DFT results

crystal  symmetry  case  method  remark  result  lab value
perovskite YRuO3  -  -  TM  -  DOS within ~0.4 eV of E_F 0.479 states/eV per atom; spin polarization near the Fermi level -50.41 %; largest on-site spin moment 0.751 μ_B  ordered moment = 0.33 μB (for Ru, 1.7 K, neutron powder diffraction)
tetragonal HfZrSi2  P4/mmm, No. 123  -  PET-MAD-S 1.6 (machine-learned potential)  -  V/N 19 Å^3/atom  -
cubic Sc2PdAg  Fm-3m, No. 225  -  DFT-PBEsol  -  formation energy -0.6 eV per atom  -
cubic TiVO3  Pm-3m, No. 221  -  DFT-PBEsol  not the ground state  formation energy -2.0 eV per atom  -
TiVCSi  P-3m1  -  r2SCAN+rVV10  -  V/N 12 Å^3/atom  -
Ba2SrNb3O9  Cmmm  -  SevenNet-l3i5 (machine-learned potential)  -  lowest zone-center optical phonon frequency (negative if imaginary) 58.99 cm-1  -
orthorhombic Ga2BN3  Imm2, No. 44  at 7.5 GPa  DFT (r2SCAN)  -  CBM effective mass 0.30 m_e  -
GeSe2  I-42d  +2.4% biaxial strain in the (001) plane, other dimensions held  hybrid DFT (HSE06)  -  theoretical band gap 2.8 eV  unstrained GeSe2 (amorphous): optical gap = 2.2 eV (optical absorption)
tetragonal Ga3Al2P2Sb3  I-4m2, No. 119  -  DFT (r2SCAN)  -  C13 46.45 GPa; C33 104.2 GPa; C44 48.06 GPa; Hill-averaged Poisson ratio 0.247; Vickers hardness (empirical model) 6.020 GPa; longitudinal wave speed c_L in a polycrystal 5.123 km/s  -
cubic LaZr  Pm-3m, No. 221  on the lattice of LaIn  vdW-DF3-opt2  -  DOS within ~0.2 eV of E_F 1.670 states/eV per atom; Fermi-surface average of v_F 2.766 10⁵ m/s  -
orthorhombic Zr2Te  Cmcm, No. 63  +3% biaxial strain in the (010) plane, other dimensions held  hybrid DFT (HSE06)  -  DOS within ~0.2 eV of E_F 0.430 states/eV per atom; ΔE vs. the undeformed cell 28.49 meV atom⁻¹; half-trace of the in-plane stress tensor (compression negative) 6.425 GPa  -
tetragonal Be8CoIrAl2  P-4m2, No. 115  -  DFT-PBEsol  -  hole eff. mass (directional harmonic avg.) 0.317 m_e  -
tetragonal Y2AuPt3  P4mm, No. 99  on the lattice of Y2AuAg3  TM  doubtful  DOS within ~0.2 eV of E_F 0.438 states/eV per atom  -
AlSbSe  P21/m  -  HSE06+D3  -  V/N 30 Å^3/atom  -
wolframite-type ScTaO4  P2/c, No. 13  -1.2% uniaxial strain along [010]  GW (G0W0@HSE06)  -  theoretical band gap 6.5 eV  -
tetragonal ZnCrSi4O10  P4/ncc, No. 130  -  DFT-PBEsol  -  V/N 12 Å^3/atom  -
orthorhombic HfTiW2Si4  Pmmm, No. 47  -  PBEsol+DMFT  -  highest long-lived on-site d-electron moment in the paramagnetic (PM) phase 0.093 μ_B; largest instantaneous d-shell moment m_inst 1.590 μ_B; m*/m_band 1.022  -
tetragonal CeSF  P4/nmm, No. 129  +1.5% biaxial strain in the (001) plane  OFR2  -  net magnetic moment μ 0.3 μB/atom  -
rhombohedral Cd2Hg3S5  R3m, No. 160  +2.4% uniaxial strain along [1-100], other dimensions held  DFT (r2SCAN)  -  ΔE vs. the undeformed cell 3.659 meV atom⁻¹; tension-positive uniaxial stress 2.045 GPa  -
monoclinic C18H8N4S2  C2/m, No. 12  -  rVV10  doubtful  hole eff. mass (directional harmonic avg.) 2.065 m_e  -
trigonal BaFePtO6  P-31c, No. 163  spins ferromagnetic  DFT (LDA)  -  DOS within ~0.4 eV of E_F 0.524 states/eV per atom; spin polarization near the Fermi level 22.24 %; largest on-site spin moment 1.864 μ_B  -
tetragonal Fe5PtZnNi3  P4mm, No. 99  -  PET-OMat-S (machine-learned potential)  -  C44 112.8 GPa; Hill-averaged Poisson ratio 0.266; longitudinal wave speed c_L in a polycrystal 5.192 km/s; transverse acoustic velocity v_T in polycrystalline form 2.932 km/s; Debye temperature derived from elastic moduli 422.7 K  -
rhombohedral HgCdS2  R3m, No. 160  on the lattice of HgZnS2  PET-OMAD-S (machine-learned potential)  without LO-TO splitting  highest phonon wavenumber at q = 0 (without LO–TO splitting) 355 cm-1  -
tetragonal Fe5Co2Pt  I-4m2, No. 119  -  MACE-MPA-0 (machine-learned potential)  -  shear modulus (VRH average) 76.04 GPa; Young's modulus (Voigt–Reuss–Hill average) 202.2 GPa; Hill-averaged Poisson ratio 0.330; longitudinal wave speed c_L in a polycrystal 5.489 km/s; transverse acoustic velocity v_T in polycrystalline form 2.766 km/s; Debye temperature derived from elastic moduli 399.3 K  -